| Compound | Space group | Case | Method | Remark | Calculated minimum direct band gap [eV] | expt. |
|---|---|---|---|---|---|---|
| tetragonal In5PAs4 | I-4 | (001) in-plane biaxial strain of -2% | r²SCAN0 | - | 1.467 | - |
| tetragonal Sr3ZrTi2O9 | P4/mmm | in the unit cell of Ba3ZrTi2O9 | PBEsol | - | 1.987 | - |
| monoclinic Sn4S5Se3 | Cm | uniaxial strain ∥ [100]: -1.6% | HSE06@PBE | - | 1.196 | unstrained SnS1.25Se0.75 (alloy, P-3m1): optical gap = 1.71 eV (300 K, piezoreflectance) |
| beta-quartz silica | - | +1.6% biaxial (10-10) strain at constant perpendicular cell length | GLLB-SC | - | 9.486 | unstrained SiO2 (P42/mnm): optical gap = 8.75 eV (single crystal, 290 K, optical absorption threshold) |
| CdTeMoO6 | - | ultrathin sheet, ΔL/L0 = +3% along the in-plane direction orthogonal to a shortest lattice vector, other dimensions clamped | PBE0@PBE | - | 5.603 | - |
| monoclinic MgLa2TiO6 | P2_1/c | - | HSE06 | - | 4.876 | - |
| tetragonal Cs2GeSnCl6 | P4/mmm | - | HSE06@PBE | - | 0.777 | - |
| Hf2ZrS4Se2 | - | ultrathin sheet, uniaxial strain of +1.6% parallel to the shortest primitive vector | HSE06@PBE | - | 2.178 | - |
| monoclinic Al3Se2S | Cm | - | HSE06@PBE | - | 2.257 | - |
| Mg2HfZrO6 | P4/mmm | - | HSE06@PBE | - | 2.594 | - |
| ZrTiO4 | P2/c | +2% biaxial strain in the (010) plane, other dimensions held | PBEsol | - | 2.771 | unstrained ZrTiO4 (alloy, Pbcn): band gap = 3.65 eV (diffuse reflectance at room temperature) |
| monoclinic Ge2InSbTe5 | Cm | - | rSCAN | - | 0.466 | - |
| tetragonal Ge4Si | I-4m2 | - | LDA | - | 0.340 | Si0.2Ge0.8 (hexagonal (lonsdaleite, 2H) random alloy, P63/mmc): band gap = 0.57 eV (nanostructure, 4 K, photoluminescence) |
| monoclinic GeSi3O8 | C2 | -2.4% biaxial (100) strain at constant perpendicular cell length | PBEsol | - | 4.763 | - |
| trigonal HfZrS4 | P-3m1 | - | GW (G0W0 from PBE) | - | 2.404 | - |
| MoTe2 | - | sheet | rev-vdW-DF2 | - | 1.130 | - |
| trigonal GaAlN2 | P3m1 | +4.5% biaxial (0001) strain at constant perpendicular cell length | HSE06@PBE | - | 3.361 | - |
| monoclinic HgZn5S4Se2 | Cm | - | SCAN | - | 1.261 | - |
| rhombohedral CSi11 | R3 | - | LDA | - | 0.647 | - |
| rhombohedral Zn2ScAl3O8 | R-3m | +1.6% biaxial (0001) strain at constant perpendicular cell length | PBEsol | - | 3.391 | - |
| WZrS4 | - | ultrathin sheet, in-plane uniaxial ε = -0.5%, ⊥ shortest lattice translation | GFN1-xTB (tight binding) | - | 0.321 | - |
| LiC | Immm | +1.5% biaxial strain in the (001) plane | HSE06@PBE | - | 4.703 | - |
| monoclinic TaNbO5 | Pm | - | GW (G0W0 from PBE) | - | 3.649 | - |
| 33R-SiC | R3m | - | mBJ | - | 4.144 | SiC (cubic, F-43m): smallest direct gap = 6.0 eV (300 K) |
| wurtzite InAs | P63mc | - | HSE06 | - | 0.237 | InAs (wurtzite, P63mc): band gap = 0.48 eV (nanostructure, 10 K, polarized photocurrent spectroscopy) |
| cubic Si7Ge | P-43m | - | LDA (VWN) | - | 0.298 | - |
| GST124 | - | ultrathin sheet | HSE06 | doubtful: the step to a band edge, which was taken from another method's bands, may not hold here | 0.692 | - |
| rhombohedral CsGeCl3 | R3m | on the lattice of CsGeBr3 | GW (G0W0 from PBE) | - | 3.800 | - |
| trigonal Pb2SiGeN4 | P3m1 | +2% biaxial (0001) strain at constant perpendicular cell length | PBE+D3(BJ) | - | 1.325 | - |
| trigonal YScInN3 | P3m1 | -2.4% biaxial (11-20) strain at constant perpendicular cell length | PBE | - | 2.015 | - |
| ferroelectric lithium niobate | - | - | PBEsol | - | 3.281 | smallest direct gap = 3.9 eV (single crystal, 298 K, direct transition) |
| monoclinic GeSi3 | Cm | (001) in-plane biaxial strain of -3% | HSE06@PBE | - | 0.930 | - |